First-principles data

Task: estimate the r2SCAN+rVV10 result for a sheet of trigonal TlGaSeTe (P-3m1) (1-layer).
Answer: near-Fermi-level density of states (DOS, window half-width ≈ 0.2 eV) 0.063 states/eV per atom

Q: What does LDA (VWN) give for orthorhombic ordered PtGe<sub>0.5</sub>Si<sub>0.5</sub> (Pmma)?
A: The near-Fermi-level density of states (DOS, window half-width ≈ 0.2 eV) is 0.184 states/eV per atom.

Task: estimate the r2SCAN result for a (100)-oriented surface of tetragonal lanthanum cobalt germanide LaCo<sub>2</sub>Ge<sub>2</sub> (I4/mmm) (6.0-Å-thick slab).
Answer: near-Fermi-level density of states (DOS, window half-width ≈ 0.2 eV) 0.870 states/eV per atom

Task: estimate the PBE result for a (010)-oriented surface of orthorhombic hafnium platinum silicide HfPtSi<sub>2</sub> (Pmc2<sub>1</sub>) (6.8-Å-thick slab).
Answer: near-Fermi-level density of states (DOS, window half-width ≈ 0.2 eV) 0.677 states/eV per atom

Task: estimate the PBE result for Pt2Mo-type VNi<sub>2</sub> (Immm).
Answer: near-Fermi-level density of states (DOS, window half-width ≈ 0.2 eV) 0.849 states/eV per atom and Fermi velocity averaged over the Fermi surface 3.507 10⁵ m/s

Q: What does PBE+D3(BJ) give for a sheet of 1T-VTe<sub>2</sub> (P-3m1) (thickness of 2 layers)?
A: The near-Fermi-level density of states (DOS, window half-width ≈ 0.2 eV) is 0.655 states/eV per atom, the near-E<sub>F</sub> spin polarization is -9.29 % and the maximum atom-resolved spin moment is 0.680 μB.

Q: What does PW91 give for a (100)-oriented surface of MnP-type PdSi (8.4-Å-thick slab)?
A: The near-Fermi-level density of states (DOS, window half-width ≈ 0.2 eV) is 0.373 states/eV per atom.

Task: estimate the revPBE result for WC-type NbN.
Answer: near-Fermi-level density of states (DOS, window half-width ≈ 0.2 eV) 0.113 states/eV per atom

Q: What does PBE give for a (10-10)-oriented surface of hexagonal titanium palladium germanide TiPdGe (P-62m) (3.8-Å-thick slab)?
A: The near-Fermi-level density of states (DOS, window half-width ≈ 0.2 eV) is 1.314 states/eV per atom.

Task: estimate the optB88-vdW result for a (11-20)-oriented surface of hexagonal molybdenum ruthenium nitride MoRuN<sub>2</sub> (P6<sub>3</sub>/mmc) (7.1-Å-thick slab).
Answer: near-Fermi-level density of states (DOS, window half-width ≈ 0.2 eV) 0.578 states/eV per atom

Task: estimate the PBE result for the (001) surface of MnFe2 (Fmmm) (12.1 Å film).
Answer: near-Fermi-level density of states (DOS, window half-width ≈ 0.2 eV) 1.240 states/eV per atom, near-E<sub>F</sub> spin polarization 33.07 % and maximum atom-resolved spin moment 2.314 μB

Q: What does PBE give for monoclinic Ni<sub>3</sub>Al<sub>4</sub> intermetallic (C2/m)?
A: The near-Fermi-level density of states (DOS, window half-width ≈ 0.2 eV) is 0.510 states/eV per atom.

Task: estimate the PW91 result for a (101)-oriented surface of tetragonal barium cobalt arsenide BaCo<sub>2</sub>As<sub>2</sub> (I4/mmm) (3.7-Å-thick slab).
Answer: near-Fermi-level density of states (DOS, window half-width ≈ 0.2 eV) 1.019 states/eV per atom, near-E<sub>F</sub> spin polarization -57.18 % and maximum atom-resolved spin moment 0.929 μB

Task: estimate the PBE result for the (001) surface of FeB-type TiSi (Pnma) (5.0 Å film).
Answer: near-Fermi-level density of states (DOS, window half-width ≈ 0.2 eV) 1.212 states/eV per atom

Q: What does r2SCAN give for a (110)-oriented surface of tetragonal Ti<sub>2</sub>Ag intermetallic (I4/mmm) (8.1-Å-thick slab)?
A: The near-Fermi-level density of states (DOS, window half-width ≈ 0.2 eV) is 1.407 states/eV per atom.

Task: estimate the BLYP result for the (001) surface of orthorhombic PtSi (Pnma) (11.8 Å film).
Answer: near-Fermi-level density of states (DOS, window half-width ≈ 0.2 eV) 0.281 states/eV per atom

Task: estimate the PBE result for a (110)-oriented surface of orthorhombic manganese iridium boride MnIrB<sub>4</sub> (Pmm2) (4.8-Å-thick slab) (remark: doubtful).
Answer: near-Fermi-level density of states (DOS, window half-width ≈ 0.2 eV) 0.456 states/eV per atom

Task: estimate the optB88-vdW result for a (10-11)-oriented surface of hexagonal close-packed Rh (8.3-Å-thick slab).
Answer: near-Fermi-level density of states (DOS, window half-width ≈ 0.2 eV) 1.790 states/eV per atom

Task: estimate the r2SCAN result for a (001)-oriented surface of orthorhombic NiAl intermetallic (Pmmn) (15.3-Å-thick slab).
Answer: near-Fermi-level density of states (DOS, window half-width ≈ 0.2 eV) 0.546 states/eV per atom

Task: estimate the LDA result for the (100) surface of PtPdSi2 (Pmn21) (3.5 Å film).
Answer: near-Fermi-level density of states (DOS, window half-width ≈ 0.2 eV) 0.650 states/eV per atom

Q: What does PBE give for the (001) surface of Hf2TiN3 (Immm) (4.7 Å film)?
A: The near-Fermi-level density of states (DOS, window half-width ≈ 0.2 eV) is 0.764 states/eV per atom.

Q: What does PBE give for a (10-11)-oriented surface of rhombohedral PtCu intermetallic (R-3m) (6.9-Å-thick slab)?
A: The near-Fermi-level density of states (DOS, window half-width ≈ 0.2 eV) is 0.823 states/eV per atom.

Task: estimate the PBE result for SrAg2AlSb (I4mm).
Answer: near-Fermi-level density of states (DOS, window half-width ≈ 0.2 eV) 0.279 states/eV per atom

Q: What does PBEsol give for the (010) surface of PtPd2Ni3Si3 (Amm2) (10.6 Å film)?
A: The near-Fermi-level density of states (DOS, window half-width ≈ 0.2 eV) is 0.344 states/eV per atom.

Q: What does rev-vdW-DF2 give for a (11-20) film of zirconium boride ZrB<sub>2</sub> (roughly 8 Å in thickness, outermost Zr sites occupied by Hf)?
A: The near-Fermi-level density of states (DOS, window half-width ≈ 0.2 eV) is 0.465 states/eV per atom.

Q: What does LDA (VWN) give for tetragonal CdIn intermetallic (P4/nmm)?
A: The near-Fermi-level density of states (DOS, window half-width ≈ 0.2 eV) is 0.402 states/eV per atom.

Q: What does PBE give for a (110)-oriented surface of tetragonal PtNiGeSi (P4mm) (4.8-Å-thick slab)?
A: The near-Fermi-level density of states (DOS, window half-width ≈ 0.2 eV) is 0.275 states/eV per atom.

Task: estimate the PBEsol result for a (0001)-oriented surface of hexagonal Sc<sub>3</sub>Cd intermetallic (P6<sub>3</sub>/mmc) (13.0-Å-thick slab).
Answer: near-Fermi-level density of states (DOS, window half-width ≈ 0.2 eV) 1.753 states/eV per atom

Q: What does PBEsol give for trigonal MnSiSb<sub>2</sub> (P3m1)?
A: The near-Fermi-level density of states (DOS, window half-width ≈ 0.2 eV) is 0.500 states/eV per atom, the Fermi velocity averaged over the Fermi surface is 4.036 10⁵ m/s, the near-E<sub>F</sub> spin polarization is -36.86 % and the maximum atom-resolved spin moment is 3.489 μB.

Q: What does r2SCAN give for trigonal zirconium titanium vanadium nitride ZrTiVN<sub>3</sub> (P3m1)?
A: The near-Fermi-level density of states (DOS, window half-width ≈ 0.2 eV) is 0.493 states/eV per atom, the isotropic shear modulus μ (Hill approximation) is 168.3 GPa, the polycrystalline Young's modulus (Hill) is 421.4 GPa, the C<sub>11</sub> is 479.0 GPa, the C<sub>12</sub> is 146.6 GPa and the C<sub>13</sub> is 206.1 GPa.

In the lab, Fe2B (I4/mcm) shows an ordered moment of 1.9 μB (tetragonal CuAl2-type, for Fe).
Task: estimate the PBE result for tetragonal Fe<sub>2</sub>B (I4/mcm).
Answer: near-Fermi-level density of states (DOS, window half-width ≈ 0.2 eV) 0.783 states/eV per atom, near-E<sub>F</sub> spin polarization -15.12 % and maximum atom-resolved spin moment 1.827 μB

Task: estimate the BLYP result for a (001)-oriented surface of α-ZrSi (Pnma) (5.3-Å-thick slab).
Answer: near-Fermi-level density of states (DOS, window half-width ≈ 0.2 eV) 1.022 states/eV per atom